DFT results

Compound  Space group  Case  Functional  Remark  Result  observed
trigonal AlGaN$_2$  P3m1  +3% (0001) biaxial strain  PET-MAD-S 1.6 (machine-learned potential)  without LO-TO splitting  top zone-centre optical mode 699 cm⁻¹  -
orthorhombic zirconium titanate (ZrTiO$_4$)  Cmmm  shear strain of +1.5% between the [100] and [010] directions  rigid-ion Morse (force field)  -  E$_{strain}$ 0.539 meV/atom; σ$_{shear}$ 0.991 GPa  -
InGaAs2  P3m1  +0.75% biaxial strain in the (11-20) plane  PBEsol  -  frequency of the lowest Γ-point optical mode (negative values denote imaginary frequencies) 44.70 cm⁻¹  -
trigonal S$_3$SeTiW  P3m1  -0.75% (0001) biaxial strain  LDA  -  N(E) within ~0.2 eV of E$_F$ 0.270 states/eV per atom  -
monoclinic I$_8$NbTi  C2  -  r2SCAN  -  highest spin moment of any atom 0.791 Bohr magnetons  -
orthorhombic FeRu  Cmmm  -  LDA  -  net magnetization 1.33 Bohr magnetons per atom  -
WMo3N4  C2/m  -3% uniaxial strain along [010]  r2SCAN  -  maximum first-shell bond length around nitrogen 2.220 Å; mean lateral strain ε$_{lat}$ 0.719 %  -
Co3PdCu2  P3m1  -  MACE-MPA-0 (machine-learned potential)  -  bulk modulus 163 GPa  -
tetragonal Ba$_3$Si$_2$  P4$_3$2$_1$2  -  r2SCAN  doubtful: it includes the strain energy of another functional's geometry  E$_f$ -0.46 eV atom⁻¹  -
GaAl3O6  Cm  -  PBEsol  -  shortest O–X distance (X in the first shell) 1.763 Å; maximum first-shell bond length around oxygen 2.061 Å  -
Ti3TaNb4Ru8  P4mm  at 4 GPa  PBE  -  calculated band gap 0.00 eV  -
Cu3AgBr4  P-43m  +2% biaxial strain in the (001) plane  CHGNet 0.3.0+D3(BJ) (machine-learned potential)  -  atomic volume 23.7 Å³/atom  -
t-hafnium(IV) oxide  -  +0.75% (001) biaxial strain  PBE  -  atomic volume 11.4 Å³/atom  unstrained HfO2 (P21/c): volume 11.53 Å³/atom (diffraction)
tetragonal GeMoSi  I4mm  -1% (001) biaxial strain  PBEsol  -  (001) out-of-plane strain 0.460 %  -
monoclinic MoTe$_4$W  Pm  -1% (001) biaxial strain  PBE+D3(BJ)  -  lattice parameter a 6.237 Å; lattice parameter b 3.447 Å; lattice parameter c 13.62 Å; D$_{calc}$ 8.964 g/cm³; nearest-neighbor distance averaged over all atoms 2.736 Å; shortest Mo–X distance (X in the first shell) 2.697 Å  -
rutile titanium(IV) oxide  P4$_2$/mnm  -  B3LYP  -  calculated band gap 3.66 eV  band gap 3.03 eV (rutile, bulk)